| crystal | space group | system | method | remark | mean atomic volume [Å3/atom] | experiment |
|---|---|---|---|---|---|---|
| Ba2Rh2Zn | C2/c | - | PET-MAD-S 1.6 (machine-learned potential) | - | 24.4 | - |
| Pd-Au-Ag compound PdAu₅Ag₄ | Cmmm | - | HSEsol | - | 16.6 | - |
| Pb₃SeTe₂ | I4/mmm | - | WC | - | 31.7 | - |
| La2Pd3ZnSb4 | P-4m2 | - | r²SCAN | - | 23.2 | - |
| Mn-Co-Pt compound Mn₃CoPt₄ | C2/m | - | PET-OMat-S (machine-learned potential) | not the ground state | 14.5 | - |
| V3Nb2 | R-3m | - | SevenNet-l3i5 (machine-learned potential) | - | 15.3 | - |
| Nb-W-Al compound NbW₆Al | R-3m | - | PET-OMat-S (machine-learned potential) | - | 16.2 | - |
| BeZn3S3Se | P3m1 | - | PBEsol | - | 18.7 | - |
| PbN₃I | P2₁/m | - | PBEsol | - | 19.8 | - |
| AlCo3 | Pm-3m | -1.5% biaxial strain in the (001) plane | PET-OMat-S (machine-learned potential) | - | 11.3 | - |
| lead zinc telluride (PbZn₃Te₄) | I-42m | - | r²SCAN | - | 32.5 | - |
| Pb₅S₄Se | I4/m | - | r²SCAN | - | 27.2 | - |
| C6H2F4O2 | P21/c | - | rVV10 | - | 10.4 | - |
| W-Ir-Ga compound WIr₂Ga | P4/mmm | - | r²SCAN-L | - | 14.6 | - |
| LuNiGa5 | P4/mmm | +3% biaxial strain in the (001) plane | r²SCAN+SOC | - | 17.2 | - |
| TiS | P63/mmc | - | LAK | - | 15.3 | volume 15.18 Å³/atom (diffraction) |